Calculated properties

double perovskite Ca₂AlTaO₆; r2SCANh; mean atomic volume 11 Å³ per atom
BaZnF4 (Cmc21); optB88-vdW; mean atomic volume 15 Å³ per atom; vs experiment: volume = 14.72 Å³/atom (113 K, diffraction)
tetragonal FeTe (No. 129); r2SCAN+rVV10; mean atomic volume 25 Å³ per atom; vs experiment: FeTe (P63/mmc): volume = 17.67 Å³/atom (diffraction)
Ba₃P₃O₁₀Cl (No. 29); r2SCAN0; mean atomic volume 17 Å³ per atom; vs experiment: volume = 16.64 Å³/atom (293 K, diffraction)
CsCuZrS₃ (No. 63); HSEsol; mean atomic volume 23 Å³ per atom
PrScO3 (Pnma); HSE06+D3; mean atomic volume 13 Å³ per atom; vs experiment: volume = 13.01 Å³/atom (298 K, diffraction)
SrGeO3 (Pm-3m); AM05; mean atomic volume 11 Å³ per atom; vs experiment: SrGeO3 (C2/c): volume = 15.91 Å³/atom (293 K, diffraction)
Heusler Ni₂TiGa; DFT (PBEsol); mean atomic volume 12 Å³ per atom; vs experiment: volume = 12.71 Å³/atom (diffraction)
A15 V₃Ge (No. 223); rVV10; mean atomic volume 14 Å³ per atom; vs experiment: volume = 13.61 Å³/atom (diffraction)
KInS₂ (No. 15); r2SCAN+rVV10; mean atomic volume 28 Å³ per atom; vs experiment: volume = 27.91 Å³/atom (diffraction)
GdNi (No. 63); revPBE+D3; mean atomic volume 19 Å³ per atom; vs experiment: volume = 20.66 Å³/atom (diffraction)
Rb₂Zn₃(SeO₃)₄ (No. 14); PBE0; mean atomic volume 18 Å³ per atom; vs experiment: volume = 17.32 Å³/atom (293 K, diffraction)
stolzite (PbWO₄); PET-MAD (a learned potential that was trained on r2SCAN), at its own relaxed structure and not DFT's; mean atomic volume 15 Å³ per atom; vs experiment: volume = 14.87 Å³/atom (1 K, diffraction)
orthorhombic ZnSb (No. 61); rev-vdW-DF2; mean atomic volume 25 Å³ per atom; vs experiment: volume = 24.41 Å³/atom (diffraction)
NaAsSe2 (Pbca); optB88-vdW; mean atomic volume 26 Å³ per atom; vs experiment: volume = 26.13 Å³/atom (diffraction)
h-YMnO₃ (No. 185); LAK; mean atomic volume 13 Å³ per atom; vs experiment: volume = 12.37 Å³/atom (180 K, diffraction)